{"compound": "ZnCdH4F8", "space_group": "No. 22", "method": "PBEsol", "remark": "doubtful: two programs disagree under PBEsol", "hole conductivity effective mass (directional harmonic mean) [m_e]": 2.499}
{"compound": "UPdSn", "space_group": "P6/mmm", "method": "PET-OMat-S (machine-learned potential)", "VRH shear modulus G [GPa]": 21.21, "VRH-averaged elastic modulus E [GPa]": 58.72, "energy relative to the P63/mmc phase [meV per atom]": 183.2, "νH": 0.385, "longitudinal sound velocity vl (polycrystalline) [km/s]": 3.037, "shear sound speed (polycrystalline) [km/s]": 1.315}
{"compound": "RuPt2NiAl4", "space_group": "Cmmm", "system": "-1% biaxial strain in the (010) plane", "method": "PBEsol", "density of states within about 0.2 eV of the Fermi energy [states/eV per atom]": 0.300, "energy difference ΔE with respect to the unstrained lattice [meV per atom]": 1.565, "average in-plane stress (tensile positive) [GPa]": -2.069}
{"compound": "C8H10Sb2", "space_group": "No. 14", "method": "HSE06+D3(BJ)", "average electron effective mass [m_e]": 0.64}
{"compound": "BaSrRhGe (barium strontium rhodium germanide)", "space_group": "No. 160", "method": "r2SCAN", "formation energy [eV atom⁻¹]": -0.57}
{"compound": "D8m W5Si3", "system": "(110)-plane biaxial strain: -0.8%", "method": "SevenNet-l3i5 (machine-learned potential)", "average volume per atom [Å³/atom]": 14.5}
{"compound": "C8H5ClN4", "space_group": "P-1", "system": "at 3 GPa", "method": "r2SCAN+D3(BJ)-ATM", "average electron effective mass [m_e]": 1.33}
{"compound": "MnBAsO", "space_group": "No. 26", "system": "at p = 12 GPa", "method": "HSE12", "calculated band-gap energy [eV]": 0.00}
{"compound": "Sc2Pt6B (scandium platinum boride)", "space_group": "No. 225", "method": "SevenNet-0 (machine-learned potential)", "VRH shear modulus G [GPa]": 18.73, "VRH-averaged elastic modulus E [GPa]": 54.69, "elastic modulus C11 [GPa]": 294.7, "elastic modulus C12 [GPa]": 194.2, "elastic modulus C44 [GPa]": 8.26, "νH": 0.460}
{"compound": "La2GaAl2Sn", "space_group": "Imm2", "method": "r2SCAN", "average volume per atom [Å³/atom]": 25.7}
{"compound": "Sc2MnRuCo4C2", "space_group": "I4/mmm", "method": "PBEsol+DMFT", "maximum PM-phase persistent d-shell moment [μB]": 1.770, "largest instantaneous d-shell moment m_inst [μB]": 2.449}
{"compound": "HT-TiPtGe", "space_group": "No. 62", "system": "+4.5% shear, axes [001] and [100]", "method": "r2SCAN", "energy difference ΔE with respect to the unstrained lattice [meV per atom]": 8.766, "shear stress [GPa]": 3.975}
{"compound": "β-Lu2Si2O7", "method": "WC", "average electron effective mass [m_e]": 0.47}
{"compound": "hcp Al", "space_group": "No. 194", "system": "uniaxial [0001] strain of +0.8%", "method": "EAM (force field)", "energy difference ΔE with respect to the unstrained lattice [meV per atom]": 0.165, "applied uniaxial stress (σ > 0 for tension) [GPa]": 0.399}
{"compound": "Pb2SnZr3O9 (lead tin zirconium oxide)", "space_group": "No. 123", "method": "r2SCAN", "crystal density [g/cm^3]": 7.323, "nearest-neighbor distance averaged over all atoms [Å]": 2.249, "a [Å]": 4.157, "lattice parameter c [Å]": 12.47, "mean distance d_avg of the 6 nearest atoms from the Zr site [Å]": 2.079}
{"compound": "NaMnAsO4", "space_group": "I-4", "system": "spins parallel", "method": "r2SCAN", "average volume per atom [Å³/atom]": 15.6, "lab value": "NaMnAsO4 (Pnma): volume 12.76 Å³/atom (diffraction)"}
{"compound": "cinnabar-type CdTe", "method": "PBEsol", "remark": "doubtful", "optical extinction coefficient at a wavelength of 589 nm": 0.499}
{"compound": "FePt5 intermetallic", "space_group": "No. 65", "method": "PET-OMat-S (machine-learned potential)", "min. optical phonon freq. at Γ (imag. as negative) [cm^-1]": 89.33}
{"compound": "Sn2Hg2SeTe3", "space_group": "No. 166", "method": "r2SCAN", "formation energy [eV atom⁻¹]": -0.17}
{"compound": "CuGa4AlTe8 (copper gallium aluminum telluride)", "space_group": "No. 111", "method": "PBEsol", "average volume per atom [Å³/atom]": 29.4}
{"compound": "Al3InS4F4", "space_group": "P3m1", "method": "HSEsol", "average electron effective mass [m_e]": 0.33}
{"compound": "Nb5CrMn4 intermetallic", "space_group": "No. 123", "method": "PBEsol", "formation energy [eV atom⁻¹]": -0.12}
{"compound": "Mg3Ni2PdGa3", "space_group": "P-6", "system": "+1% uniaxial strain along [11-20]", "method": "optPBE-vdW", "remark": "doubtful: it relaxed to a cell whose proportions differ from the given one's by over 8%", "density of states within about 0.2 eV of the Fermi energy [states/eV per atom]": 0.465, "energy difference ΔE with respect to the unstrained lattice [meV per atom]": 0.295, "applied uniaxial stress (σ > 0 for tension) [GPa]": 0.497}
{"compound": "Cd3BeS2Te2", "space_group": "No. 6", "system": "(001)-plane biaxial strain: +1.5%", "method": "HSE06", "average volume per atom [Å³/atom]": 27.4}
{"compound": "W2Si3C5", "space_group": "Imm2", "system": "+1.5% uniaxial strain along [010]", "method": "r2SCAN", "density of states within about 0.2 eV of the Fermi energy [states/eV per atom]": 0.359, "energy difference ΔE with respect to the unstrained lattice [meV per atom]": 2.263, "applied uniaxial stress (σ > 0 for tension) [GPa]": 4.116}
{"compound": "BaPtO3 (barium platinum oxide)", "space_group": "No. 63", "system": "constrained to the SrPtO3 lattice", "method": "r2SCANh", "calculated band-gap energy [eV]": 2.07}
{"compound": "TaTiSi4 (tantalum titanium silicide)", "space_group": "No. 13", "system": "under biaxial strain of +1.5% in the (100) plane, other dimensions fixed", "method": "PET-OMat-S (machine-learned potential)", "energy difference ΔE with respect to the unstrained lattice [meV per atom]": 7.680, "average in-plane stress (tensile positive) [GPa]": 5.480}
{"compound": "Y6In3O2 (yttrium indium oxide)", "space_group": "No. 139", "system": "(001)-plane biaxial strain: +0.8%", "method": "HSE06", "average volume per atom [Å³/atom]": 24.8}
{"compound": "AlB2-type CrB2", "space_group": "P6/mmm", "method": "r2SCAN", "remark": "doubtful", "formation energy [eV atom⁻¹]": -0.34, "lab value": "formation enthalpy -129.8 kJ/mol (hexagonal)"}
{"compound": "GdVO4 (gadolinium vanadium oxide)", "space_group": "No. 141", "method": "HSE06", "calculated band-gap energy [eV]": 4.44}
{"compound": "AuCuTe (gold copper telluride)", "space_group": "No. 63", "method": "PBEsol", "remark": "without LO-TO splitting", "highest optical phonon frequency at Γ [cm^-1]": 208}
{"compound": "Sb4SSe5", "space_group": "No. 12", "system": "(001)-plane biaxial strain: -2.4%", "method": "r2SCAN", "average volume per atom [Å³/atom]": 28.3}